Computed values

We ran PBEsol+DMFT on TaNbIr6 (P-6m2) (1 + 1 superlattice) and found that its calculated band gap is 0.00 eV. When a 2D slab of boron monoselenide is calculated with r2SCAN+rVV10, the calculated band gap is 2.98 eV. We ran DFT-PBEsol on GdNiGe (No. 194) and found that its calculated band gap is 0.00 eV. When Mo2RhCu5 (No. 38) is calculated with DFT (LDA), the calculated band gap is 0.00 eV. When CsSnClBr2 (No. 38) is calculated with DFT-HSE06, the calculated band gap is 0.64 eV. Experiment gives CsSnClBr2 (alloy, Pm-3m) a band gap of 2.1 eV (diffuse reflectance). When Pt5In (No. 65) is calculated with DFT-r2SCAN, the calculated band gap is 0.00 eV. We ran DFT-HSE06 on NbCuNi (No. 28) (2/2 SL) and found that its calculated band gap is 0.00 eV. We ran DFT (LDA) on CoSi (Pnma) and found that its calculated band gap is 0.00 eV. When Sr3Pb3N2Bi2 (P-3m1) (2 + 2 superlattice) is calculated with DFT-HSE06 (remark: doubtful: the gap is so narrow that the bands may be crossed or inverted), the calculated band gap is 0.09 eV. We ran DFT-HSE06 on CdHgOTe (No. 81) (2/2 SL) and found that its calculated band gap is 0.00 eV. When ZnSnAsP (P-4) (2 + 2 superlattice) is calculated with HSE12, the calculated band gap is 1.43 eV. We ran DFT-HSE06 on WV2Re2Al (No. 6) (2/2 SL) and found that its calculated band gap is 0.00 eV. We ran LMBJ on orthorhombic perovskite potassium niobium oxide and found that its calculated band gap is 3.10 eV. When bismuth indate (No. 194) is calculated with DFT-PBEsol, the calculated band gap is 1.12 eV. When Ti3Sn (Cmcm) is calculated with r2SCAN+SOC, the calculated band gap is 0.00 eV. When YHf2C3 (No. 164) is calculated with DFT-PBEsol, the calculated band gap is 0.00 eV. We ran DFT-PBEsol on ZrTl3Cd3 (No. 166) (1/1 SL) and found that its calculated band gap is 0.00 eV. We ran DFT-HSE06 on Mg2ZnAl2 (No. 10) (remark: doubtful) and found that its calculated band gap is 0.00 eV. We ran HSE06+D3(BJ) on a 2D slab of SnHgSe2 (bilayer, parallel stacking, Se over Se) and found that its calculated band gap is 0.34 eV. We ran GW (G₀W₀@PBE) on scandium aluminate (No. 221) and found that its calculated band gap is 3.03 eV. We ran DFT (LDA) on AgAuP2O4 (No. 6) (1/1 SL) and found that its calculated band gap is 0.22 eV. When MnFe (No. 63) is calculated with DFT-r2SCAN, the calculated band gap is 0.00 eV. We ran DFT-r2SCAN on Ag5Sn (No. 65) and found that its calculated band gap is 0.00 eV. When CaCoRuSiGe (P4mm) (1 + 1 superlattice) is calculated with HSE12s, the calculated band gap is 0.00 eV. We ran DFT-HSE06 on Sr2BiBr (No. 166) and found that its calculated band gap is 1.19 eV. When AuPO2 (Pm) is calculated with HSE06+D3, the calculated band gap is 0.92 eV. When Bi2Se2ICl (No. 156) (1/1 SL) is calculated with rVV10, the calculated band gap is 0.95 eV. We ran r2SCANh on RhBiS (No. 198) and found that its calculated band gap is 1.06 eV. We ran DFT-HSE06 on Ru2Ge (No. 62) and found that its calculated band gap is 0.00 eV. We ran DFT-r2SCAN on TiNbCoNiCu2 (No. 156) (1/1 SL) and found that its calculated band gap is 0.00 eV. We ran r2SCAN0 on CuAgAl2O4 (No. 166) (1/1 SL) and found that its calculated band gap is 3.40 eV. When AgAuIn2 (Pmc21) (1 + 1 superlattice) is calculated with MS0, the calculated band gap is 0.00 eV.